Compound & Symmetry & Case & Functional & Remark & Computed electronic band gap [eV] & measured \\
\hline
trigonal RbLiTiF6 & P312, trigonal & - & DD-r²SCANH+SOC & - & 11.30 & - \\
Rb2HfCl2I4 & C2/m & -0.5% uniaxial strain along [100] & HSE06 & - & 3.38 & - \\
orthorhombic KLi5H4At2 & C222, orthorhombic & - & HSE06 & - & 4.11 & - \\
monoclinic SrCaO4 & C2, monoclinic & biaxial ε_∥ = -1.5%, (001) plane & PBE0 & - & 5.77 & - \\
monoclinic KSbS2 & C2/c, monoclinic & - & HSE06 & - & 2.29 & band gap 1.67 eV (polycrystal, 300 K, database entry flagged as not calculated) \\
3R-WSe2 & R3m & - & HISS & - & 1.59 & WSe2 (2H): band gap 1.2 eV (indirect, bulk) \\
trigonal ZrNb3C2N2 & P3m1, trigonal & at the lattice parameters of TaNb3C2N2 & WC & - & 0.00 & - \\
orthorhombic CsS & Immm, orthorhombic & - & HSE06 & - & 2.74 & - \\
trigonal In3AlAs4 & P3m1, trigonal & biaxial ε_∥ = +1.5%, (0001) plane & HSE06 & - & 0.75 & - \\
monoclinic BiSbSeTe2 & P2/m, monoclinic & - & r²SCAN0 & - & 1.12 & - \\
orthorhombic InGaAl3As5 & Imm2, orthorhombic & - & HSE06 & - & 1.80 & - \\
rhombohedral SiSn & R3m, rhombohedral & - & optB86b-vdW & - & 0.37 & - \\
HfTiN2 & I41/amd & on the lattice of HfZrN2 & HSE06 & - & 0.00 & - \\
rhombohedral Al4P3Sb & R3m, rhombohedral & uniaxial [0001] strain of -1.2% & PBEsol & - & 0.00 & - \\
monoclinic Cu3In2AlO6 & C2/m, monoclinic & - & TPSSh & - & 1.60 & - \\
rock salt lead(II) selenide & Fm-3m, cubic & biaxial ε_∥ = -1.2%, (110) plane & HSE12 & - & 0.76 & unstrained PbSe (cubic, Fm-3m): band gap 0.28 eV (298 K) \\
tetragonal LaCo2In2B & P4/mmm, tetragonal & - & SOGGA & - & 0.00 & - \\
monoclinic Cs2GeS3 & C2/m, monoclinic & - & r2SCAN & - & 2.82 & - \\
tetragonal CaCu2P2 & I4/mmm, tetragonal & - & PBEsol & - & 0.00 & - \\
tetragonal Ta2HfC2Si & I4mm, tetragonal & - & r²SCAN+SOC & - & 0.00 & - \\
tetragonal Zn2SnSiAs4 & I-42m, tetragonal & at p = 1.5 GPa & PBEsol & doubtful: the gap is so narrow that the bands may be crossed or inverted & 0.09 & - \\
NiAlGe & F-43m & at 12 GPa & HSE06 & - & 0.00 & - \\
orthorhombic KPH2 & Imm2, orthorhombic & - & HSE06 & - & 3.04 & - \\
rhombohedral Hg3Zn4Se7 & R3, rhombohedral & - & HSE06 & - & 1.13 & - \\